DFT results

DFT (r2SCAN) gives TbFe2GeN (Cmcm) (remark: 4f moments left out) a maximum local magnetic moment of 2.38 μB, a J_s of 0.00 T, a magnitude of the spin polarization at the Fermi level of 0.00 % and an energy advantage of parallel spin alignment over the best alternative arrangement of -130 meV per magnetic atom. DFT (r2SCAN) gives CeMgRh (P-62m) (remark: the magnetic order is undecided) a maximum local magnetic moment of 0.93 μB, a J_s of 0.18 T and a magnitude of the spin polarization at the Fermi level of 51 %. r²SCAN+U gives Lu2Mn2O7 (Fd-3m) a maximum local magnetic moment of 2.69 μB, a J_s of 0.59 T and an energy advantage of parallel spin alignment over the best alternative arrangement of 5 meV per magnetic atom. In the lab, Lu2Mn2O7 (Fd-3m) shows a saturation moment per atom of 0.4727 μB (powder, 5 K, magnetization versus field). r²SCAN+U gives double perovskite Ca2CoWO6 a maximum local magnetic moment of 2.62 μB, a J_s of 0.00 T and an energy advantage of parallel spin alignment over the best alternative arrangement of -7 meV per magnetic atom. DFT (r2SCAN) gives Y2S (P4/nmm) a maximum local magnetic moment of 0.12 μB, a J_s of 0.00 T, a magnitude of the spin polarization at the Fermi level of 0.00 % and an energy advantage of parallel spin alignment over the best alternative arrangement of -7 meV per magnetic atom. hybrid DFT (HSE06) predicts that La2FeO5 (P2_1/c) has a maximum local magnetic moment of 3.06 μB, a J_s of 0.00 T and an energy advantage of parallel spin alignment over the best alternative arrangement of -2 meV per magnetic atom. r²SCAN+U predicts that YbCoB5O10 (P2_1/c) (remark: the magnetic order is undecided) has a maximum local magnetic moment of 2.61 μB, a J_s of 0.00 T and an energy advantage of parallel spin alignment over the best alternative arrangement of -2 meV per magnetic atom. DFT (r2SCAN) predicts that GdCo3GaB (P6/mmm) has a maximum local magnetic moment of 7.21 μB, a J_s of 0.84 T and a magnitude of the spin polarization at the Fermi level of 36 %.